Computed values

Formula & Symmetry & Theory & Result & lab value \\
\hline
K3Au5Tl & Imma & r2SCAN & D$_{calc}$ 9.14 g/cm3; signed distance to the hull of all other phases (positive above) -5 meV atom⁻¹; E$_{coh}$ per atom 2.75 eV atom⁻¹; DOS at the Fermi level 0.275 per eV per atom & - \\
hexagonal intermetallic SmPdTl & #189 & PBEsol & average volume per atom 22.2 A^3/atom & volume 22.42 Å³/atom (diffraction) \\
tetragonal rubidium manganese fluoride (Rb$_{3}$Mn$_{2}$F$_{7}$) & #139 & r²SCAN+U+rVV10 & max. atomic moment 4.23 μB; magnetization 0.00 T; min(E$_{non}$-FM) − E$_{FM}$ -27 meV per magnetic atom & - \\
cubic calcium chromium selenide (CaCr$_{2}$Se$_{4}$) & #227 & r2SCAN & max. atomic moment 3.03 μB; magnetization 0.41 T; min(E$_{non}$-FM) − E$_{FM}$ 29 meV per magnetic atom & - \\
LiCdCoF6 & C2/c & r²SCAN+U & D$_{calc}$ 4.54 g/cm3; signed distance to the hull of all other phases (positive above) 9 meV atom⁻¹ & - \\
monoclinic Pt$_{3}$TeBr$_{4}$Cl$_{2}$ & #6 & HSE06 & computed VBM–CBM gap 1.65 eV & - \\
monoclinic lutetium hafnium oxide (Lu$_{2}$HfO$_{5}$) & #8 & r2SCAN & D$_{calc}$ 9.84 g/cm3; signed distance to the hull of all other phases (positive above) 134 meV atom⁻¹; E$_{coh}$ per atom 7.37 eV atom⁻¹ & - \\
tetragonal LaMnPN & #129 & r2SCAN & E$_{form}$ -1.24 eV atom⁻¹ & - \\
tetragonal copper gallium bromide (CuGaBr$_{4}$) & #82 & r2SCAN & net magnetization 0.00 μ_B/atom & - \\
NaLiSb2O4 & Pc & PBE & computed minimum direct band gap 3.21 eV & - \\
BaSr2Cu3P3 & P-62m & r²SCAN+rVV10 & computed VBM–CBM gap 0.00 eV & - \\
NiAs-type manganese selenide & #194 & HSE06 & net magnetization 0.00 μ_B/atom & - \\